Simulation summary

Within DFT-PBE, hexagonal La-Co compound LaCo$_2$ [P6/mmm] is found to have a computed E$_{gap}$ of 0.00 eV.
rhombohedral K$_3$Ag$_2$Te$_2$Cl [R-3m] was studied in DFT-HSE06, where its computed E$_{gap}$ equals 1.61 eV.
Within DFT-r2SCAN, hexagonal strontium nickel silicide (SrNiSi) [P6$_3$/mmc] is found to have a computed E$_{gap}$ of 0.00 eV.
Experimentally, Cs2LiYBr6 (Fm-3m) has a band gap of 5.7 eV. Within DD-r²SCANH with spin-orbit coupling, Cs2LiYBr6 [Fm-3m] is found to have a computed E$_{gap}$ of 6.69 eV.
Within DFT-r2SCAN, tetragonal manganese iridium germanide (Mn$_2$IrGe) [I-4m2] is found to have a computed E$_{gap}$ of 0.00 eV.
Within DFT-HSE06, TaWO5I [Cm] is found to have a computed E$_{gap}$ of 0.92 eV.
In the lab, AgInTe2 (I-42d) shows a band gap of 0.95 eV (photoconductivity). Within DFT-HSE06, orthorhombic silver indium telluride [Pmc2$_1$] is found to have a computed E$_{gap}$ of 0.78 eV.
tetragonal Fe-Co-Ir-Al compound FeCoIrAl [P4/nmm] was studied in DFT-r2SCAN, where its computed E$_{gap}$ equals 0.00 eV.
Within DFT-PBE, tetragonal Zr-V-Os compound Zr$_4$VOs$_5$ [P4/m] is found to have a computed E$_{gap}$ of 0.00 eV.
tetragonal cobalt iron molybdenum oxide (CoFeMoO$_6$) [P-42$_1$m] was studied in r²SCAN+rVV10, where its computed E$_{gap}$ equals 0.79 eV.
In the lab, ZrO2 (P21/c) shows a band gap of 5.5 eV. Within DFT-HSE06, orthorhombic-II zirconia is found to have a computed E$_{gap}$ of 4.49 eV.
As measured, Ag2BaSiSe4 (I-42m) has a band gap of 1.83 eV (tetragonal). tetragonal Ag$_2$BaSiSe$_4$ [I-42m] was studied in DFT-HSE06, where its computed E$_{gap}$ equals 1.23 eV.